Crystal & Space group & Case & Functional & Remark & Result & experiment \\
\hline
In$_{6}$GaAs$_{7}$ (indium gallium arsenide) & R3m & - & PBEsol & - & ΔH$_{f}$ -0.20 eV atom⁻¹ & - \\
HgCd$_{3}$S$_{3}$Se & P3m1 & [1$\bar{1}$00], [11$\bar{2}$0] shear strain component = +3.6% & revPBE & doubtful: the gap is so narrow that the bands may be crossed or inverted & computed energy band gap 0.14 eV & - \\
Sn & Imma & -3% biaxial strain in the (001) plane & LDA & - & mean density of states in a window of roughly ±0.2 eV centred on E$_{F}$ 0.422 states/eV per atom; mean Fermi speed 13.20 10⁵ m/s & - \\
ordered Sn$_{0.375}$Ge$_{0.375}$Si$_{0.25}$ & P3m1 & - & PBEsol & without LO-TO splitting & highest optical phonon frequency at Γ 434 1/cm & - \\
Pb2SnTiO6 & Pmm2 & - & PBEsol+U & - & average electron effective mass 0.52 m_0 & - \\
ordered Ge$_{0.5}$Sn$_{0.5}$I$_{2}$ & - & 2D slab, strained -1.5% along both in-plane axes & PBE+D3(BJ) & - & ionization potential (IP) 5.73 eV & - \\
Zr2VSe3Te3 & P3m1 & - & PBE & - & magnetic moment per atom 0.13 Bohr magnetons per atom & - \\
SnPtTe$_{4}$ (tin platinum telluride) & P$\bar{3}$m1 & - & LDA & - & mean density of states in a window of roughly ±0.2 eV centred on E$_{F}$ 0.482 states/eV per atom & - \\
Ni$_{2}$Pt$_{2}$Co$_{2}$RuMn & P4/mmm & - & r2SCAN & - & magnetic moment per atom 1.34 Bohr magnetons per atom & - \\
InGa$_{2}$As$_{3}$ (indium gallium arsenide) & Imm2 & +4.5% [001] uniaxial strain & SevenNet-0 (machine-learned potential) & - & volume per atom 26.0 A^3/atom & - \\
Tl3Al & P-6m2 & - & revPBE & doubtful & mean density of states in a window of roughly ±0.2 eV centred on E$_{F}$ 0.389 states/eV per atom; mean Fermi speed 8.166 10⁵ m/s & - \\
defect chalcopyrite Ga$_{2}$CdSe$_{4}$ & I$\bar{4}$ & (110)-plane biaxial strain: -1% & r2SCAN & - & average electron effective mass 0.17 m_0 & unstrained Ga2CdSe4 (I-4): electron mass = 0.14 m_e (single crystal, 13 K, analysis of measured exciton spectra) \\